DFT results

When dolomite C₂CaMgO₆ [R3̄] is calculated with HSE06+D3, the calculated bandgap energy is 7.28 eV. We ran r2SCAN with its own U and V on In₃Ru [P4₂/mnm] (r²SCAN-relaxed geometry) (remark: with U alone) and found that its calculated bandgap energy is 0.22 eV. We ran r2SCANh on Ba5Nb4O15 [P-3m1] and found that its calculated bandgap energy is 4.05 eV. Experimentally, it has a band gap of 3.59 eV (powder, UV-vis diffuse reflectance). When Hg2SO4 [P2/c] is calculated with HSE06, corrected for spin-orbit coupling, the calculated bandgap energy is 3.44 eV. We ran PBEsol on As₂O₅ [P2₁2₁2₁] and found that its calculated bandgap energy is 1.81 eV. We ran HSE06 on F₃Ga [R3̄c] and found that its calculated bandgap energy is 7.51 eV. In experiments on it, the band gap is 9.8 eV. We ran B3LYP on α-InCl [P213] (remark: it relaxed far from the starting structure) and found that its calculated bandgap energy is 3.68 eV. We ran HSE06 with spin-orbit coupling on OZn (r²SCAN-relaxed geometry) and found that its calculated bandgap energy is 2.52 eV. Experiment gives OZn (P63mc) a band gap of 3.2 eV (wurtzite). When BaS₅Sn₂ [Pccn] is calculated with HSE06+D3, the calculated bandgap energy is 2.63 eV. In the lab, BaS5Sn2 (orthorhombic) shows a band gap of 2.35 eV (single crystal, approximate value). When MgSe₄SnSr [Fdd2] is calculated with r2SCAN0, the calculated bandgap energy is 3.91 eV. Measurements on MgSe4SnSr (orthorhombic) find a band gap of 1.8 eV. When ilmenite NiO₃Ti is calculated with revPBE+D3 (remark: D3 may have made this false), the calculated bandgap energy is 1.23 eV. We ran PBEsol-1/2 on ordered GaSn₀.₅Ge₀.₅S₃ [Fdd2] (after r2SCAN+rVV10 structural relaxation) and found that its calculated bandgap energy is 1.88 eV. When Ca2CuO3 [Immm] is calculated with PBE0, the calculated bandgap energy is 4.08 eV. As measured, it has a band gap of 1.7 eV (electron spectroscopy). We ran mTASK on B₁₂Ga₃IK₃S₁₂Sm [P6₃22] (r²SCAN-relaxed geometry) (remark: 4f levels left out) and found that its calculated bandgap energy is 3.65 eV. Experimentally, it has an optical gap of 2.35 eV (diffuse reflectance). We ran PBE0 on Ag₃O₄V [C2/c] and found that its calculated bandgap energy is 3.06 eV. When CsCu₂I₃ [Cmcm] (after r2SCAN+rVV10 structural relaxation) is calculated with TASK, the calculated bandgap energy is 3.29 eV.